DFT results

wurtzite GaAs in P63mc by PBE+D4 → computed VBM–CBM gap 0.4 eV; vs experimental value: GaAs (phase not stated): band gap 1.4 eV (n+ layer, rounded value)
Mo2CrWB16 in P-1 by PW91 (remark: doubtful: it includes the strain energy of another functional's geometry) → formation enthalpy -0.2 eV atom⁻¹
(11-20) AgCrSe2 surface in R3m, t_film = 3.8 Å by PBEsol → computed VBM–CBM gap 0.0 eV; vs experimental value: bulk AgCrSe2 (ordered layered phase, R3m): band gap 0.5 eV (single crystal, optical conductivity from reflectivity)
WSO2 in P4/mmm by LDA (remark: doubtful: the cell and its end members may not have kept one structure) → WO3–WS3 mixing energy (Pm-3m endmembers as reference) 7.738 meV/atom
ScGaP2O8 in P-4 by PBE → volume per atom 17 Å³ per atom
WMoO6 in Pc by HSEsol → computed largest energy gap near the Fermi level 2.768 eV, computed energy separation between the highest filled and lowest empty states 2.768 eV
alpha-PbO, atomically thin sheet, 1L by r2SCAN → E_vac − E_CBM 1.7 eV
FePd in R-3m, iron-site cobalt (Co_Fe), 1 of 16 replaced by MACE-MPA-0 (machine-learned potential) → substitution energy E_sub 0.0 eV
scheelite-type NaReO4, oxygen-site nitrogen (N_O), 6.25% N substitution by r2SCAN → total magnetic moment per cell 1 μB, maximum site-projected spin moment 0.521 μB
chalcopyrite LiAlTe2 by r2SCAN → volume per atom 30 Å³ per atom
Zn4TeS3 in P-43m by HSE06 → computed VBM–CBM gap 2.3 eV
Ta2W in Fmmm, (100) surface, 4.8 Å film by PBE → mean density of states in a window of roughly ±0.2 eV centred on EF 0.840 states/eV per atom
TiGaCl6 in R3, sheet, 1 layer by LDA → valence band maximum below the vacuum level 5.6 eV
CuPt-ordered In2PAs in R3m, (11-20) surface, 4.2 Å film by rSCAN → valence band maximum below the vacuum level 5.5 eV
Ta2Sn2S6TeSe in P3m1 by rVV10 → formation enthalpy -0.6 eV atom⁻¹
(110) AgPS3 surface in C2/m, t_film = 11.3 Å by PBE → valence band maximum below the vacuum level 5.8 eV
La2FeAlO6 in R-3, (11-20) surface, 11.1 Å film by HSEsol (remark: not the ground state) → E_vac − E_CBM 3.4 eV
ScGaO3 in R3c, gallium-site tin (Sn_Ga), 1 of 8 replaced by PBE → computed largest energy gap near the Fermi level 2.756 eV, computed energy separation between the highest filled and lowest empty states 0.000 eV
rhombohedral BN, atomically thin sheet, 1L by optB86b-vdW → E_vac − E_CBM 1.7 eV; vs experimental value: BN (cubic, F-43m): electron affinity -0.3 eV
Cd4Zn4S6TeSe in Fmm2 by PBE (remark: doubtful) → directional harmonic mean hole mass ⟨1/mh*⟩⁻¹ 0.292 m₀
LaY3P4 in I4/mmm, (100) surface, 14.4 Å film by PBE (remark: doubtful) → mean density of states in a window of roughly ±0.2 eV centred on EF 0.070 states/eV per atom
hexagonal Eu2O3 by PBE → volume per atom 15 Å³ per atom; vs experimental value: Eu2O3 (Ia-3): volume 16.05 Å³/atom (diffraction)
GeSb2S2Te2 in R3m by rev-vdW-DF2 (remark: doubtful) → directional harmonic mean hole mass ⟨1/mh*⟩⁻¹ 0.955 m₀
Sn3Si5 in Pm by PBE → B0 59 GPa
CdCl2 in R-3m by LDA → computed VBM–CBM gap 3.1 eV; vs experimental value: band gap 6.4 eV (single crystal, near-normal-incidence reflectance)
CsCl-type LiPd by PBEsol → mean density of states in a window of roughly ±0.4 eV centred on EF 0.331 states/eV per atom
trigonal Te in P3_121, substitutional iodine atom (I_Te), 1 of 27 replaced by RPBE (remark: doubtful: it includes the strain energy of another functional's geometry) → substitution energy E_sub 0.3 eV
Al5Ga7C3 in P1 by SevenNet-l3i5 (machine-learned potential) → B0 54 GPa
PdS2 in Pbca, Au substituting for Pd, 12.5% Au by PBE+D3(BJ) → cell parameter a 5.574 Å, cell parameter along the b axis 5.631 Å, unit-cell edge length c 6.988 Å, average of the 4 shortest interatomic distances from the doping site 2.445 Å, volume change per atom 0.602 %
TiSSe, neutral sulfur-site vacancy (V_S) in a sheet, 36-atom supercell by r2SCAN (remark: doubtful) → work function Φ 5.3 eV
(10-10) NiAs-type SnCu surface in P6_3/mmc, t_film = 10.9 Å by PBE → average distance from each atom to its closest neighbor 2.605 Å, vertical distance between the film's topmost and bottommost nuclei 9.258 Å, closest atom–atom distance 2.523 Å
FePt, slab cut parallel to the (110) plane, around 11 Å thick, {100} surface in the parent cubic setting, substitutional Si on the outermost Fe sites by PBEsol → mean density of states in a window of roughly ±0.2 eV centred on EF 0.575 states/eV per atom, maximum site-projected spin moment 2.893 μB